When ZrMgSi (P-6m2) is calculated with AM05 (remark: doubtful: it relaxed to a cell whose proportions differ from the given one's by over 8%), the volume is 18.0 Å³ per atom.
We ran rVV10 on Hf2Mo2SSe5Te2 (Pm) and found that its volume is 24.1 Å³ per atom.
When Bi2S2BrI (Pmm2) is calculated with r²SCAN+D3(BJ), the volume is 33.0 Å³ per atom.
We ran PET-OMat-S (machine-learned potential) on Cs2Sr2PBi (P4mm) and found that its volume is 45.5 Å³ per atom.
When BaGaAlSe4 (P4/nbm) is calculated with hybrid DFT (HSE06), the volume is 29.4 Å³ per atom.
Experiment gives unstrained La4Se3O4 (Amm2) a volume of 21.02 Å³/atom (298 K, diffraction). We ran AM05 on La4Se3O4 (Amm2) ((010) biaxial strain, ε = -2.4%) and found that its volume is 19.9 Å³ per atom.
We ran PET-OMAD-S (machine-learned potential) on Ga2AlP2As (Cm) and found that its volume is 21.0 Å³ per atom.
We ran SOGGA11 on MoNb6In (Pm-3) and found that its volume is 18.1 Å³ per atom.
We ran SCAN on LaTlSe2 (P63/mmc) and found that its volume is 32.2 Å³ per atom.
When Sc6As2PSe3 (C2/m) (under uniaxial strain of +2.4% in the [100] direction) is calculated with PET-OMat-S (machine-learned potential), the volume is 20.5 Å³ per atom.
When Zr4GaO2S (P-6m2) is calculated with DFT (r2SCAN), the volume is 15.3 Å³ per atom.
We ran MACE-MPA-0 (machine-learned potential) on YAl2CNO (R-3m) and found that its volume is 12.4 Å³ per atom.